WMo2Re (P4/mmm) was studied in r²SCAN, where its D_calc equals 15.02 g/cm3, its mean nearest-neighbour (NN) spacing equals 2.723 Å, its cell parameter a equals 3.143 Å, its c lattice constant equals 6.293 Å and its avg. NN distance at the Re site (8 neighbors) equals 2.723 Å.

AlB4P5 (R3m) was studied in r²SCAN, where its D_calc equals 2.821 g/cm3, its mean nearest-neighbour (NN) spacing equals 1.998 Å, its cell parameter a equals 3.318 Å, its c lattice constant equals 41.70 Å and its average first-shell bond length around the P site equals 2.038 Å.

SrGdZn2Ga2 (P-3m1) was studied in GGA-PBEsol, where its D_calc equals 6.514 g/cm3, its mean nearest-neighbour (NN) spacing equals 2.790 Å, its cell parameter a equals 4.467 Å, its c lattice constant equals 7.598 Å and its avg. NN distance at the Gd site (12 neighbors) equals 3.005 Å.

Rb2SrIn (P4/mmm) was studied in r²SCAN, where its D_calc equals 2.717 g/cm3, its mean nearest-neighbour (NN) spacing equals 3.967 Å, its cell parameter a equals 4.322 Å, its c lattice constant equals 12.21 Å and its avg. NN distance at the Rb site (13 neighbors) equals 4.367 Å.

LiAlO2 (R-3m) was studied in HSE, where its D_calc equals 2.831 g/cm3, its mean nearest-neighbour (NN) spacing equals 1.791 Å, its cell parameter a equals 2.861 Å, its c lattice constant equals 16.36 Å and its mean bond length at the Li site for 2-fold coordination equals 1.747 Å. Measurements on LiAlO2 (phase not stated) find a density of 2.554 g/cm³.

Hg5S3SeTe (R3m) was studied in r²SCAN, where its D_calc equals 7.604 g/cm3, its mean nearest-neighbour (NN) spacing equals 2.612 Å, its cell parameter a equals 4.314 Å, its c lattice constant equals 53.07 Å and its avg. NN distance at the Hg site (4 neighbors) equals 2.650 Å.

Within r²SCAN, Ni8Ga (I4/mmm) is found to have a D_calc of 9.252 g/cm3, a mean nearest-neighbour (NN) spacing of 2.453 Å, a cell parameter a of 7.422 Å, a c lattice constant of 3.514 Å and an avg. NN distance at the Ni site (12 neighbors) of 2.476 Å.

NS (nitrogen monosulfide) (P2_1/c) was studied in HSE06+D3, where its D_calc equals 2.100 g/cm3, its mean nearest-neighbour (NN) spacing equals 1.623 Å, its shortest bond length from S to its first coordination sphere equals 1.623 Å and its d_max from S to its first coordination shell equals 1.629 Å. In experiments on it, the density is 2.2 g/cm³ (monoclinic).

MgAu2SiSe4 (I-42m) was studied in HSE, where its D_calc equals 6.372 g/cm3, its mean nearest-neighbour (NN) spacing equals 2.415 Å, its cell parameter a equals 5.835 Å, its c lattice constant equals 11.67 Å and its avg. NN distance at the Au site (4 neighbors) equals 2.607 Å.

In4Ga3P7 (R3m) was studied in r²SCAN, where its D_calc equals 4.491 g/cm3, its mean nearest-neighbour (NN) spacing equals 2.436 Å, its cell parameter a equals 4.037 Å, its c lattice constant equals 69.55 Å and its avg. NN distance at the P site (4 neighbors) equals 2.478 Å.

Within GGA-PBEsol, Mg3ZnS4 (R3m) is found to have a D_calc of 2.557 g/cm3, a mean nearest-neighbour (NN) spacing of 2.394 Å, a cell parameter a of 3.935 Å, a c lattice constant of 38.73 Å and an avg. NN distance at the Mg site (4 neighbors) of 2.430 Å.

Ba4CaTe5 (I4/mmm) was studied in HSE, where its D_calc equals 4.890 g/cm3, its mean nearest-neighbour (NN) spacing equals 3.377 Å, its cell parameter a equals 4.914 Å, its c lattice constant equals 34.52 Å and its avg. NN distance at the Ba site (6 neighbors) equals 3.484 Å.

Within r²SCAN, Ca4Co4BCSi2 (C2/m) is found to have a D_calc of 3.805 g/cm3, a mean nearest-neighbour (NN) spacing of 2.121 Å, a cell parameter a of 7.132 Å, a lattice parameter b of 8.961 Å, a c lattice constant of 7.126 Å and a lattice parameter β (conventional cell) of 114.4 degrees.

AlB5Sb5As (Pm) was studied in r²SCAN, where its D_calc equals 5.569 g/cm3, its mean nearest-neighbour (NN) spacing equals 2.241 Å, its cell parameter a equals 6.559 Å, its lattice parameter b equals 3.760 Å, its c lattice constant equals 9.249 Å and its lattice parameter β (conventional cell) equals 90.44 degrees.

SnCuGe (F-43m) was studied in r²SCAN, where its D_calc equals 7.223 g/cm3, its mean nearest-neighbour (NN) spacing equals 2.670 Å, its cell parameter a equals 6.166 Å and its avg. NN distance at the Cu site (8 neighbors) equals 2.670 Å.

InGa2AlSb4 (R3m) was studied in r²SCAN, where its D_calc equals 5.216 g/cm3, its mean nearest-neighbour (NN) spacing equals 2.680 Å, its cell parameter a equals 4.420 Å, its c lattice constant equals 43.36 Å and its avg. NN distance at the Sb site (4 neighbors) equals 2.709 Å.

Within r²SCAN, NaIn2GaCl4 (P2/m) is found to have a D_calc of 3.389 g/cm3, a mean nearest-neighbour (NN) spacing of 2.967 Å, a cell parameter a of 7.390 Å, a lattice parameter b of 4.216 Å, a c lattice constant of 7.684 Å and a lattice parameter β (conventional cell) of 108.2 degrees.

Within r²SCAN, CuGaZn (P4/nmm) is found to have a D_calc of 7.080 g/cm3, a mean nearest-neighbour (NN) spacing of 2.470 Å, a cell parameter a of 4.013 Å, a c lattice constant of 5.787 Å and an avg. NN distance at the Zn site (4 neighbors) of 2.484 Å.

Within r²SCAN, BaSn3Pd (I4mm) is found to have a D_calc of 7.299 g/cm3, a mean nearest-neighbour (NN) spacing of 2.873 Å, a cell parameter a of 4.926 Å, a c lattice constant of 11.25 Å and an average first-shell bond length around the Sn site of 2.698 Å. Experimentally, it has a = 4.879 Å (X-ray powder diffraction).

LiPdIn2 (Fm-3m) was studied in GGA-PBEsol, where its D_calc equals 8.245 g/cm3, its mean nearest-neighbour (NN) spacing equals 2.820 Å, its cell parameter a equals 6.513 Å and its avg. NN distance at the Pd site (8 neighbors) equals 2.820 Å.

LiAg2Al3Te6 (P31m) was studied in HSE, where its D_calc equals 5.530 g/cm3, its mean nearest-neighbour (NN) spacing equals 2.763 Å, its cell parameter a equals 7.022 Å, its c lattice constant equals 7.519 Å, its mean bond length at the Ag site for 4-fold coordination equals 2.860 Å and its mean bond length at the Li site for 4-fold coordination equals 2.841 Å.

Y2GaAg (Fm-3m) was studied in r²SCAN, where its D_calc equals 6.293 g/cm3, its mean nearest-neighbour (NN) spacing equals 3.123 Å, its cell parameter a equals 7.212 Å and its avg. NN distance at the Ga site (8 neighbors) equals 3.123 Å.

YAgO2 (P6_3/mmc) was studied in r²SCAN, where its D_calc equals 5.759 g/cm3, its mean nearest-neighbour (NN) spacing equals 2.113 Å, its cell parameter a equals 3.504 Å, its c lattice constant equals 12.41 Å and its avg. NN distance at the Ag site (2 neighbors) equals 2.059 Å.

Within r²SCAN, Ti2V3 (Fmmm) is found to have a D_calc of 5.584 g/cm3, a mean nearest-neighbour (NN) spacing of 2.530 Å, a cell parameter a of 3.076 Å, a lattice parameter b of 4.506 Å, a c lattice constant of 21.33 Å and an avg. NN distance at the Ti site (14 neighbors) of 2.951 Å.